First-principles data

We ran PET-OMat-S (machine-learned potential) on Pb4CdSe2Te3 (space group I4mm) and found that its mean atomic volume is 32.1 A^3/atom.
When beryllium iron silicide (BeFe2Si) (space group P4/mmm) is calculated with PBEsol, the mean atomic volume is 9.5 A^3/atom.
When BeAg2PbSe4 (space group I-4) is calculated with MACE-MPA-0 (machine-learned potential), the mean atomic volume is 25.7 A^3/atom.
We ran EAM (force field) on intermetallic TiPdAu6 (space group C2/m) (uniaxial strain ε = +1% along [100]) and found that its mean atomic volume is 17.0 A^3/atom.
We ran MACE-MPA-0 (machine-learned potential) on cesium praseodymium sulfide (CsPrS2) (space group R-3m) and found that its mean atomic volume is 32.3 A^3/atom.
We ran MEAM (force field) on intermetallic MnCo7 (space group Fm-3m) (under biaxial strain of -0.5% in the (110) plane) and found that its mean atomic volume is 11.0 A^3/atom.
When titanium chromium niobium oxide (TiCr2NbO8) (space group C222) is calculated with r2SCAN, the mean atomic volume is 11.4 A^3/atom.
When Ba2SrIn2As4 (space group C2/m) is calculated with HSE06, the mean atomic volume is 30.3 A^3/atom.
We ran PBEsol on BaMg2Si2O7 (space group C2/c) and found that its mean atomic volume is 13.1 A^3/atom. Measurements on it find a volume of 13.19 Å³/atom (diffraction).
When intermetallic RhCo2Cu2Al (space group Imm2) is calculated with PBEsol, the mean atomic volume is 12.0 A^3/atom.
We ran r2SCAN+D3(BJ) on C6Cl6 (space group P21/c) (under biaxial strain of -0.5% in the (100) plane) and found that its mean atomic volume is 18.2 A^3/atom.
When TaSn2S3Se3 (space group P3m1) is calculated with rev-vdW-DF2, the mean atomic volume is 23.3 A^3/atom.
When UReB3 (space group P63/mmc) (+3.6% biaxial strain in the (0001) plane) is calculated with r2SCAN, the mean atomic volume is 12.0 A^3/atom. As measured, unstrained UReB3 (P63/mmc) has a volume of 11.40 Å³/atom (diffraction).
We ran PBEsol on titanium tin platinum sulfide (TiSnPt2S8) (space group C2/m) and found that its mean atomic volume is 20.4 A^3/atom.
When molybdenum niobium arsenide (MoNbAs3) (space group C2/m) (under biaxial strain of -0.8% in the (100) plane) is calculated with PBEsol, the mean atomic volume is 17.5 A^3/atom.
We ran PBEsol on neodymium rhodium germanide (NdRh6Ge4) (space group P-6m2) and found that its mean atomic volume is 15.3 A^3/atom.